With r²SCAN+rVV10, we obtain for cubic CuCl [Fm3̄m, no. 225] a bulk modulus K of 72 GPa. When CuCl (F-43m) is measured, the bulk modulus is 38.1 GPa (powder, high-pressure neutron diffraction).
With r²SCAN, we obtain for monoclinic Mg₂Ir₂Ge [C2/c, no. 15] a bulk modulus K of 117 GPa.
With r²SCAN+rVV10, we obtain for trigonal CdF₂ [P3̄m1, no. 164] a bulk modulus K of 45 GPa. Measurements on CdF2 (Fm-3m) find a bulk modulus of 105.4 GPa (adiabatic).
With r²SCAN+rVV10, we obtain for rhombohedral Rb₃(CO₃)F [R3̄c, no. 167] a bulk modulus K of 33 GPa.
Calculations on cubic TiFe₄P₁₂ [Im3̄, no. 204] with r²SCAN yield a bulk modulus K of 158 GPa.
Calculations on hexagonal HfTiO₂ [P6̄, no. 174] with r²SCAN yield a bulk modulus K of 230 GPa.
With r²SCAN, we obtain for hexagonal MoFeP [P6̄2m, no. 189] (no spin) a bulk modulus K of 284 GPa.
With r²SCAN, we obtain for Th3TlN [Pm-3m] a bulk modulus K of 99 GPa.